Q: What does DFT-LDA give for CoCl3 in P63/mcm?
A: The calculated band gap is 0.68 eV.

Q: What does DFT (PBE) give for a hexagonal NiTe(11-20) slab (slab thickness = 9.9 Å)?
A: The work function is 4.56 eV.

Task: estimate the RPBE result for Sn2GeSiO8 in #12.
Answer: mean electron mass 0.20 m_e

Task: estimate the optB88-vdW result for the (010) surface of CoNiCu in Imm2 (8.8 Å film).
Answer: surface energy 2.42 J/m2

Q: What does optB88-vdW give for a ZrSiC2(11-20) slab in #186 (slab thickness = 5.0 Å) (remark: doubtful: it includes the strain energy of another functional's geometry)?
A: The surface energy is 1.77 J/m2.

Task: estimate the DFT (PBE) result for the (001) surface of HfTiSi in Cmcm (6.4 Å film).
Answer: work function 3.45 eV

Task: estimate the DFT (PBEsol) result for a MnZn(110) slab in #221 (slab thickness = 8.3 Å).
Answer: mean distance to the nearest neighbour 2.561 Å, distance between the film's outermost nuclei 6.670 Å and shortest distance between two atoms 2.558 Å

Task: estimate the DFT (PBEsol) result for an In_Ti center in ThTi2O6 in #15 (12.5% In doping).
Answer: net spin moment of the cell 1 μB and largest spin moment on one atom 0.140 μB

Q: What does r2SCAN meta-GGA give for ZrGe2Si3N8 in #6?
A: The hole mass (harmonic mean over directions) is 1.394 m_e.

Task: estimate the rVV10 result for a sheet of NbW2S6 in Cm (1 layer).
Answer: cleavage energy 0.49 J/m2

Task: estimate the DFT (PBEsol) result for InGaSb2 in P3m1.
Answer: lattice constant a 4.453 Å, lattice constant c 7.349 Å, density 5.632 g/cm³, mean distance to the nearest neighbour 2.697 Å and shortest distance between two atoms 2.657 Å

Task: estimate the HSE06 hybrid DFT result for Br substituting for S (next to 3 Sn) in ZrSnS2Se2 in P3m1 (1 in 8).
Answer: calculated widest gap near the Fermi level 0.970 eV and calculated gap between filled and empty levels 0.000 eV

Task: estimate the DFT (PBEsol) result for a HfTiO4(010) slab in #18 (slab thickness = 10.1 Å).
Answer: surface energy 1.27 J/m2

Q: What does DFT (PBE) give for L12 PdPt3 (remark: doubtful)?
A: The mean Fermi velocity is 2.767 10⁵ m/s.

Task: estimate the MACE-MPA-0 (machine-learned potential) result for InGaSc2O6 in #8.
Answer: energy of formation -2.72 eV/atom

Task: estimate the DFT (PBEsol) result for a Co_Mg[0] center (next to 4 Co and 8 Ni) in Mg2Co3Ni3C2 in #115 (40-atom supercell, elemental reference states).
Answer: defect formation energy 1.97 eV

Q: What does DFT (PBEsol) give for NbVB4 in #71?
A: The density is 6.116 g/cm³, the mean distance to the nearest neighbour is 1.953 Å, the lattice constant a is 3.044 Å, the lattice constant b is 5.271 Å, the lattice constant c is 6.331 Å and the mean distance from Nb to its 12 nearest neighbours is 2.369 Å.

Task: estimate the DFT-LDA result for a Ta2O5(010) slab in #65 (slab thickness = 12.9 Å).
Answer: surface energy 0.90 J/m2

As measured, Ni (Fm-3m) has a volume of 10.94 Å³/atom (293 K, diffraction).
Q: What does DFT (PBE) give for Ni in Fm-3m?
A: The volume is 11.0 Å³/atom.

Task: estimate the DFT (PBE) result for a Cd_Al center (site 7 of 7) in WAl4 in #1 (1 out of 24).
Answer: density of states within about 0.4 eV of the Fermi level 0.324 states/eV per atom

Q: What does r2SCAN meta-GGA give for a LiBO2(010) slab in #14 (slab thickness = 10.9 Å)?
A: The electron affinity is 0.72 eV.

When the (111) surface of Au (Fm-3m) is measured, the work function is 5.3 eV (single crystal, (111) face).
Task: estimate the r2SCAN+D3(BJ) result for the (111) surface of Au in Fm-3m (16.5 Å film).
Answer: work function 5.09 eV

Q: What does DFT (PBEsol) give for the (010) surface of Y2Al2GeSi in Amm2 (6.0 Å film) (remark: doubtful)?
A: The density of states within about 0.2 eV of the Fermi level is 0.539 states/eV per atom.

Task: estimate the DFT-LDA result for Ge3Si7 in Cm.
Answer: lattice constant a 6.698 Å, lattice constant b 3.867 Å and lattice constant c 15.94 Å

Q: What does DFT (PBE) give for a Cd_Bi center in BiRuO3 in #161 (1 out of 6)?
A: The density of states within about 0.4 eV of the Fermi level is 0.619 states/eV per atom.

Q: What does DFT (PBEsol) give for a neutral Mo-on-Se antisite (site 4 of 4) in WMo3Se8 in Pmm2 (24-atom cell)?
A: The net spin moment of the cell is 2 μB and the largest spin moment on one atom is 1.990 μB.

Q: What does revTPSS give for SnPb2Mg3Se6 in #12?
A: The calculated smallest direct gap is 0.852 eV.

Q: What does SevenNet-l3i5 (machine-learned potential) give for a Pb_Ga center in GaAl in #166 (1 out of 25) (remark: doubtful: it relaxed to a cell whose proportions differ from the given one's by over 8%)?
A: The substitution energy is 0.68 eV.

Task: estimate the DFT (PBEsol) result for a PtNiGeSi(010) slab in #11 (slab thickness = 5.3 Å).
Answer: mean distance to the nearest neighbour 2.310 Å, distance between the film's outermost nuclei 3.574 Å and shortest distance between two atoms 2.240 Å

Task: estimate the r2SCAN meta-GGA result for a hexagonal NiSe(10-10) slab (slab thickness = 12.6 Å).
Answer: density of states within about 0.2 eV of the Fermi level 0.626 states/eV per atom

Q: What does DFT (PBEsol) give for a neutral Mg vacancy (12-fold site) in CaMg2 in P63/mmc (36-atom cell, Mg-rich) (remark: doubtful)?
A: The defect formation energy is 0.93 eV.

Task: estimate the DFT (PBE) result for the (110) surface of C in Fd-3m (6.3 Å film, hydrogen-capped).
Answer: surface energy relative to the bulk and H2 molecules -0.806 J/m²